DFT results

Pb₅Cu₂(CO₃)(SO₄)₃(OH)₆ (No. 31); r2SCAN+rVV10; cell volume per atom 12 A^3/atom [expt.: volume 12.39 Å³/atom (diffraction)]
Fe2Si (P-62m); DFT (r2SCAN); cell volume per atom 12 A^3/atom
Fe1 N8 Na4 U3 (No. 12); DFT (r2SCAN); cell volume per atom 14 A^3/atom
Ba2SrZn3F12 (R-3m); DFT (r2SCAN); cell volume per atom 15 A^3/atom
Br8 Fe2 Li1 Tl1 (No. 12); r2SCAN+U+rVV10; cell volume per atom 31 A^3/atom
C₁₁H₁₃BrO (No. 4); r2SCAN+rVV10; cell volume per atom 10 A^3/atom
As2 Ca1 Mn1 Ru1 (No. 119); DFT (r2SCAN); cell volume per atom 19 A^3/atom
Al2 Cu3 Hf2 Pd1 (No. 115); DFT (r2SCAN); cell volume per atom 15 A^3/atom
ZnIn2Se4 (Fd-3m); r2SCAN+rVV10; cell volume per atom 25 A^3/atom [expt.: ZnIn2Se4 (I-4): volume 26.60 Å³/atom (diffraction)]
Ir1 La2 O2 P2 Ru1 (No. 115); DFT (r2SCAN); cell volume per atom 17 A^3/atom
Ga1 O3 Sb1 (No. 54); DFT (r2SCAN); cell volume per atom 13 A^3/atom
Ag3 Br12 Cs4 Np1 (No. 229); r2SCAN+U; cell volume per atom 35 A^3/atom
Cr5 Rb1 Te8 (No. 12); r2SCAN+rVV10; cell volume per atom 27 A^3/atom
Ac6 Cd1 Ge2 S14 (No. 143); r2SCAN+rVV10; cell volume per atom 26 A^3/atom
Mg1 Rh6 Sb3 Si1 (No. 187); DFT (r2SCAN); cell volume per atom 17 A^3/atom
Nb5 Sn2 V1 (No. 115); DFT (r2SCAN); cell volume per atom 18 A^3/atom
Cl2 O8 Se3 Sr3 (No. 62); DFT (r2SCAN); cell volume per atom 18 A^3/atom
Fe1 Hf4 Si1 (No. 124); DFT (r2SCAN); cell volume per atom 18 A^3/atom
Pa1 Rb2 S4 Sc1 (No. 10); r2SCAN+rVV10; cell volume per atom 26 A^3/atom
Ge1 Ni5 Sc6 (No. 65); DFT (r2SCAN); cell volume per atom 16 A^3/atom
Cd1 Cu1 Na1 Se2 (No. 13); DFT (r2SCAN); cell volume per atom 24 A^3/atom
AgCNH2S2 (I-42d); DFT (r2SCAN); cell volume per atom 14 A^3/atom
C10H18MnN4O10 (C2/m); r2SCAN+U+rVV10; cell volume per atom 9 A^3/atom [expt.: volume 9.31 Å³/atom (100 K, diffraction)]
W2NiPt8 (C2/m); DFT (r2SCAN); cell volume per atom 15 A^3/atom
RhSiTe3 (R-3); r2SCAN+rVV10; cell volume per atom 26 A^3/atom
La1 P1 Sc1 (No. 129); DFT (r2SCAN); cell volume per atom 24 A^3/atom
Ca1 In2 Pd2 (No. 11); DFT (r2SCAN); cell volume per atom 22 A^3/atom
W2RuB2 (Immm); DFT (r2SCAN); cell volume per atom 11 A^3/atom
Ga5 Sn1 Sr2 (No. 63); DFT (r2SCAN); cell volume per atom 24 A^3/atom
InBi (indium bismuthide) (No. 87); r2SCAN+rVV10; cell volume per atom 30 A^3/atom [expt.: InBi (P4/nmm): volume 29.88 Å³/atom (diffraction)]
Hf1 Mg1 Na2 O4 (No. 10); DFT (r2SCAN); cell volume per atom 11 A^3/atom
Dy3NiAlS7 (P63); DFT (r2SCAN); cell volume per atom 20 A^3/atom